Computed values

Compound & Symmetry & Case & lab value & Functional & Remark & Computed energy gap [eV] \\
\hline
Br1 Cl3 Na4 & Pm$\bar{3}$m & - & - & DFT-LDA & - & 4.48 \\
Ca1 P1 S1 Y1 & R3m & - & - & HSE & - & 1.27 \\
As1 Cu1 La1 & P6$_3$/mmc & in the LaAgAs lattice & - & HISS & - & 0.00 \\
O3 Pb1 Sn1 & R$\bar{3}$ & - & O3 Pb1 Sn1 (Fd-3m): band gap 2.8 eV (powder, UV-vis diffuse reflectance) & HSEsol & - & 4.25 \\
WCo2Ga & P4/mmm & - & - & HSE & - & 0.00 \\
S1 Se1 Zr1 & P2$_1$/m & - & S1 Se1 Zr1 (alloy, P-3m1): band gap 1.32 eV (optical absorption) & HSE & - & 1.28 \\
Bi1 Co1 S1 & Pmn2$_1$ & (010) plane strained biaxially by +2.25% & - & GGA-PBEsol & - & 0.00 \\
Cd1 O2 Zn1 & P4/mmm & - & - & HSEsol & - & 0.79 \\
Ga2 Pb1 Te4 & Cccm & - & - & HSE & - & 1.34 \\
Ge1 Hf1 Mo1 & Pnma & (010) plane strained biaxially by +1% & - & GGA-PBEsol & - & 0.00 \\
F2 O3 Te2 & P$\bar{1}$ & (001) biaxial strain, ε$_∥$ = +2%, ε$_⊥$ = 0 & - & RS-DDH & - & 5.54 \\
Al3 As2 In3 N3 Sb1 & Cm & - & - & r²SCAN & - & 0.00 \\
Al6 Cu1 Ir2 & P$\bar{3}$m1 & - & - & optB88-vdW & - & 0.00 \\
Al1 Ba2 O6 Ta1 & Fm$\bar{3}$m & - & - & QSGW & - & 6.33 \\
Au1 Nb1 Zn2 & Cmmm & - & - & HSE & - & 0.00 \\
PbTiF6 & Fm-3m & -1.5% uniaxial strain along [001] & - & HISS & - & 5.89 \\
Al1 Au2 In1 Te4 & I$\bar{4}$ & - & - & HSE & - & 0.58 \\
Mg1 Se6 Zn5 & P3m1 & - & - & GLLB-SC & - & 2.51 \\
La7 Zn1 & Fm$\bar{3}$m & - & - & mBEEF & - & 0.00 \\
Cu1 Ga1 Se4 Sn1 & I$\bar{4}$ & in the CuAlSnSe$_4$ lattice & unstrained Cu1 Ga1 Se4 Sn1 (tetragonal): band gap 1.42 eV & GGA-PBEsol & - & 0.31 \\
P3 Pb1 Sb1 Sn2 Zn1 & P1 & (100) plane strained biaxially by +0.5% & - & HSE & - & 0.45 \\
B2 Cr1 V3 & Fmm2 & - & - & LAK & - & 0.00 \\
SrMgCdH6 & P312 & - & - & r2SCAN50 & - & 5.64 \\
Cs1 Hg1 Se3 Y1 & Cmcm & - & band gap 2.54 eV (single crystal, (001) face, single-crystal optical absorption) & r2SCAN50 & - & 4.76 \\
Cd2 Pb1 Se1 Te2 & Cm & uniaxially strained by +1.5% along [010] & - & HSE & - & 1.76 \\
B3 Mo1 & R$\bar{3}$m & - & - & TM & - & 0.00 \\
KTlPb2Cl6 & R3 & +3% biaxial strain in the (10-10) plane & - & mBEEF & - & 3.50 \\
Se3 Sr2 & I4$_1$md & external pressure of 3 GPa & - & HSE & - & 1.15 \\
Al2 As5 Ga2 In1 & I$\bar{4}$m2 & - & - & revTPSS & - & 0.79 \\
S3 Y2 & R$\bar{3}$ & in the Sc$_2$S$_3$ lattice & unstrained S3 Y2 (monoclinic, P21/m): band gap 2.58 eV & WC & - & 1.66 \\
Pb3 S2 Se4 Sn3 & C2 & (010) plane strained biaxially by +0.5% & - & TPSSh & doubtful: the gap is so narrow that the bands may be crossed or inverted & 0.13 \\
SrZn3Ga & I4mm & - & - & HSE & - & 0.00 \\